r2SCAN predicts that NaAl4Mo3Re4O27 (Pmc2_1, No. 26) has a mean atomic volume of 13 Å^3/atom.
r2SCAN predicts that TiRhBe2 intermetallic (Fm-3m, No. 225) has a magnetic moment of 0.0 Bohr magnetons per atom.
r2SCAN gives rhombohedral LaNiO3 a largest local moment of 0.98 μB, a μ_0M of 0.21 T, an abs((N_↑ − N_↓)/(N_↑ + N_↓)) at E_F of 100 % and an energy of the lowest non-ferromagnetic order relative to the ferromagnetic state of 13 meV per magnetic atom.
r2SCAN+rVV10 predicts that the Cs2TeSeS (101) surface (Cc, No. 9) has a γ_surf of 0.3 J/m^2.
r2SCAN gives SrMo2O7 (P21/c) a mean atomic volume of 21 Å^3/atom.
HSEsol predicts that the rubidium thallium mercury chloride RbTlHg2Cl6 (P4/mmm, No. 123) (remark: without LO-TO splitting) has a highest phonon wavenumber at q = 0 (without LO–TO splitting) of 299 1/cm.
r2SCAN+U predicts that LiCr(TeO3)2 (I-42d, No. 122) has an elastic shear modulus of 27 GPa and a Young's modulus E of 67 GPa.
r2SCAN gives the ruthenium beryllium silicide Ru2BeSi (Fm-3m, No. 225) a ΔE_f of -0.6 eV/atom.
the Boltzmann equation for a metal (on r2SCAN's electron-phonon coupling, with PBEsol's spin-orbit correction) predicts that Li4Pd3Pt intermetallic (P-6m2, No. 187) (spin-orbit: if heavy) has a r2SCAN electron-phonon resistivity at 300 K, SOC-corrected where applicable of 3.79 μΩ·cm, an electrical resistivity due to phonon scattering at 300 K in the direction of highest conductivity (r²SCAN plus any spin-orbit coupling correction) of 2.80 μΩ·cm, a r2SCAN electrical resistivity anisotropy ratio (max/min, including any SOC correction) of 4.65, a r2SCAN electron mean free path at 300 K, including any spin-orbit correction of 32.8 nm, an electron Drude lifetime τ_D at T = 300 K from r2SCAN, with spin–orbit correction if any of 33.7 fs and a 300 K resistivity of 8-nm-wide square nanowires from r2SCAN, corrected for spin-orbit interaction where applicable of 7.3 μΩ·cm.
Slack's formula on r2SCAN's elastic constants predicts that Al4GeO8 (P-4m2, No. 115) has a phonon thermal conductivity at T = 300 K (Slack model) of 30.4 W/m·K.
r2SCAN+rVV10 gives the (10-11) surface of Cs4BeSb2 (R-3m) a γ_surf of 0.2 J/m^2.
Boltzmann equation in PET-MAD, on a structure that the potential relaxed and DFT didn't gives K5CuO4 (P21/c) (temperature: 300) an isotropic average of the lattice thermal conductivity κ_l at 300 K from MLP-based BTE calculations of 1.39 W/m·K, a κ_ph at 300 K along the most thermally conductive direction, from the BTE using a machine learning potential (MLP) of 1.86 W/m·K, a lattice thermal conductivity along the least conductive direction at 300 K (BTE, machine-learned potential) of 1.15 W/m·K, an anisotropy factor κ_lat(max)/κ_lat(min) at T = 300 K from the BTE with MLIP force constants of 1.62, an isotropic average of κ_l at 300 K in the absence of isotopic disorder (MLFF-based Boltzmann transport calculation) of 1.39 W/m·K and a mode-averaged relative phonon linewidth ⟨Γ/ω⟩ (MLFF + BTE, 300 K) of 4.07 %.
r2SCAN+rVV10 predicts that the (100) surface of BeWO4 (I-4) has a γ_surf of 0.5 J/m^2.
HSE06 predicts that Zr2TiO6 (P42/mnm) has a magnetic moment of 0.0 Bohr magnetons per atom.
PBEsol gives the potassium nickel gallium arsenide KNiGa4As2 (R-3m, No. 166) a magnetic moment of 0.0 Bohr magnetons per atom.
HSE06 predicts that Li2BaGa2O2N2 (P4_2/m, No. 84) has a calculated VBM–CBM gap of 3.8 eV.
r2SCAN predicts that the (101) face of thorium vanadium oxide ThV4O12 (Pbcn, No. 60) has a γ_surf of 0.4 J/m^2.
the bands' velocities (r2SCAN, with PBEsol's spin-orbit correction) predicts that CrB-type HfAl (Cmcm, No. 63) (spin-orbit: if heavy) has a plasma frequency (r2SCAN, with any SOC correction) of 4.74 eV.
r2SCAN predicts that the TiSi3C4 (10-12) surface (P3m1, No. 156) (remark: may be polar) has a γ_surf of 2.9 J/m^2.
r2SCAN+U predicts that the iron oxide Fe4O5 (P2_1, No. 4) has a bulk modulus B_0 of 166 GPa. Experiment gives Fe4O5 (Cmcm) a bulk modulus of 190 GPa (single-crystal and powder X-ray diffraction in neon).
the Bethe-Salpeter equation (on r2SCAN's bands) gives Rb2AgVSe4 (Ibam) a lowest singlet exciton binding energy from the Bethe–Salpeter equation of 0.682 eV, a splitting between the lowest singlet and the first non-dark singlet of 297 meV and an exciton singlet–triplet splitting of 133.5 meV.
r2SCAN gives the (103) surface of Fe2NiBe2Ga (P4/mmm) an electron work function of 4.9 eV.
HSE06 gives RbNaAl2(CN2)4 (P4122) a calculated E_g (direct) of 5.28 eV.
r2SCAN gives Ta3Ru intermetallic (P4/mmm, No. 123) a bulk modulus B_0 of 241 GPa.
r2SCAN+rVV10 gives the tin tungsten sulfide SnWS2 (P6_3/mmc, No. 194) a magnetic moment of 0.0 Bohr magnetons per atom.
r2SCAN predicts that FeCoGa (P-3m1) has a D_calc of 8.54 g/cc, a decomposition energy (negative if stable) of 75 meV per atom, a crystal binding energy relative to isolated atoms of 4.21 eV/atom and a N(E_F) of 0.44 per eV per atom.
r2SCAN+DMFT at 600 K gives the nickel palladium oxide NiPdO2 (R-3m, No. 166) (double counting: following, bands: r2scan, kelvin: 600) a relative change in ρ at one-tenth of the assumed scattering rate of 73 %.
r2SCAN, of the electrons alone, at long wavelengths predicts that Bi3S4Cl (P2_1/m, No. 11) has a Δn of 0.745 and an optical index n of 2.969.
r2SCANh predicts that rhombohedral PbNb2O6 (R3m) has a magnetic moment of 0.0 Bohr magnetons per atom.
r2SCAN gives the (201) surface of Nb6InSb (Pm-3) an electron work function of 4.1 eV.
ensemble Monte Carlo (on r2SCAN's valleys corrected by HSE06) predicts that wurtzite-kesterite Ag2ZnSnS4 (bands: hse06, direction: fastest, kelvin: 300, field: 100, length: 50) has an electron v_avg from x = 0 to 50 nm under an applied field of 100 kV/cm of 2.59 10⁷ cm/s and a Monte Carlo electron mobility along the field of 710 cm2/V·s.
r2SCAN predicts that Pt5P5HS5Cl2 (Cc) has a magnetic moment of 0.0 Bohr magnetons per atom.